Crystal	Symmetry	System	Method	Remark	Result	observed
trigonal Co-Pt compound CoPt	P-3m1	-0.5% biaxial strain in the (0001) plane	MS0	-	density of states within about 0.2 eV of the Fermi level 0.626 states/eV per atom; mean Fermi velocity 5.223 10⁵ m/s; spin polarisation near the Fermi level -44.85 %; largest spin moment on one atom 2.053 μB	unstrained CoPt (CuAuI type, P4/mmm): ordered moment 1.6 μB (for Co, ordered)
FeAu5Ag2	I4/mmm	-	DFT (PBEsol)	-	density of states within about 0.2 eV of the Fermi level 0.707 states/eV per atom; spin polarisation near the Fermi level -61.01 %; largest spin moment on one atom 3.088 μB; magnetocrystalline anisotropy (positive for an easy axis) -0.009 meV/atom; magnetocrystalline anisotropy per volume (positive for an easy axis) -0.088 MJ/m³; orbital moment of the most magnetic element 0.028 μB	-
cubic Zr-Ru-Mn-Al compound ZrRuMnAl	F-43m	-	OFR2	-	density of states within about 0.2 eV of the Fermi level 1.104 states/eV per atom; mean Fermi velocity 1.639 10⁵ m/s; spin polarisation near the Fermi level -91.95 %; largest spin moment on one atom 2.141 μB	-
hafnium zirconium tantalum sulfide HfZrTaS6	-	freestanding sheet, +2.4% biaxial strain in its plane	AM05	-	density of states within about 0.2 eV of the Fermi level 0.375 states/eV per atom; energy relative to the unstrained cell 12.93 meV/atom; mean in-plane stress, positive in tension 2.260 N/m	-
trigonal WHf2S5Te	P3m1	-	r2SCAN meta-GGA	doubtful	density of states within about 0.2 eV of the Fermi level 0.243 states/eV per atom	-
rhombohedral W-Pt-Ni-Al compound WPtNi2Al4	R3m	-	r2SCAN+rVV10	-	density of states within about 0.2 eV of the Fermi level 0.515 states/eV per atom	-
CaAuCd3	I4mm	-	DFT-LDA	-	density of states within about 0.2 eV of the Fermi level 0.486 states/eV per atom	-
Ti2Rh	I4/mmm	-	revTPSS	-	density of states within about 0.2 eV of the Fermi level 0.462 states/eV per atom; mean Fermi velocity 4.140 10⁵ m/s	-
tetragonal zirconium indium germanide Zr2InGe	P4/mmm	-	DFT (PBEsol)	-	density of states within about 0.2 eV of the Fermi level 0.411 states/eV per atom; mean Fermi velocity 5.567 10⁵ m/s	-
Zr2Sn	P4/nmm	on the lattice of Zr2Ge	TM	-	density of states within about 0.2 eV of the Fermi level 0.601 states/eV per atom	-
orthorhombic lead mercury selenide PbHgSe2	Amm2	-	r2SCAN+rVV10	-	density of states within about 0.2 eV of the Fermi level 0.281 states/eV per atom; mean Fermi velocity 4.258 10⁵ m/s	-
rhombohedral hafnium vanadium sulfide Hf2VS6	R-3	at 2 GPa	r2SCAN+rVV10	doubtful	density of states within about 0.2 eV of the Fermi level 0.357 states/eV per atom	-
TaRuNi4	F-43m	-	HISS	-	density of states within about 0.2 eV of the Fermi level 0.593 states/eV per atom; spin polarisation near the Fermi level -33.04 %; largest spin moment on one atom 1.818 μB	-
orthorhombic Ru-Ni compound Ru3Ni	Pmm2	+1.5% biaxial strain in the (001) plane, other dimensions held	r2SCAN meta-GGA	-	density of states within about 0.2 eV of the Fermi level 1.015 states/eV per atom; mean Fermi velocity 3.581 10⁵ m/s; energy relative to the unstrained cell 12.16 meV/atom; mean in-plane stress, positive in tension 10.14 GPa	-
Sn2ZrSe5Te	P3m1	-	r2SCAN meta-GGA	-	density of states within about 0.2 eV of the Fermi level 0.133 states/eV per atom	-
La2Pd4Al3Si	P-4m2	on the lattice of La2Pd4Ga3Si	r2SCAN+SOC	doubtful	density of states within about 0.2 eV of the Fermi level 0.565 states/eV per atom	-
tetragonal niobium molybdenum silicide Nb5MoSi2	P-4m2	-	r2SCAN meta-GGA	-	density of states within about 0.2 eV of the Fermi level 0.913 states/eV per atom	-
orthorhombic Ca-Ru-Co-Sn compound Ca2RuCoSn4	Amm2	+1.5% biaxial strain in the (001) plane, other dimensions held	HSE06 hybrid DFT	-	density of states within about 0.2 eV of the Fermi level 0.419 states/eV per atom; energy relative to the unstrained cell 6.032 meV/atom; mean in-plane stress, positive in tension 2.910 GPa	-
TaNiB	Cmcm	-	BEEF-vdW	-	density of states within about 0.2 eV of the Fermi level 0.357 states/eV per atom	-
tetragonal Ba-Mn-Al compound BaMnAl6	P4/mmm	-	HSE06 hybrid DFT	doubtful: it relaxed to a cell whose proportions differ from the given one's by over 8%	density of states within about 0.2 eV of the Fermi level 0.377 states/eV per atom; spin polarisation near the Fermi level -39.39 %; largest spin moment on one atom 4.161 μB	-
tetragonal ordered In0.6Ga0.4As	P4/mmm	-	SCAN+rVV10	doubtful	density of states within about 0.2 eV of the Fermi level 0.347 states/eV per atom	-
tetragonal hafnium niobium carbide Hf4NbC4	I4/m	-	DFT (PBEsol)	-	density of states within about 0.2 eV of the Fermi level 0.422 states/eV per atom	-
Heusler-type Mn3Si	-	-	HISS	-	density of states within about 0.2 eV of the Fermi level 0.414 states/eV per atom; spin polarisation near the Fermi level -59.90 %; largest spin moment on one atom 4.330 μB	ordered moment 0.19 μB (single crystal, for Mn, single-crystal neutron diffraction)
orthorhombic tantalum carbide Ta3C4	Immm	on the lattice of Ta3B4	r2SCAN meta-GGA	doubtful: a control may not isolate what it is meant to, or may not be quite as described	density of states within about 0.2 eV of the Fermi level 0.370 states/eV per atom	-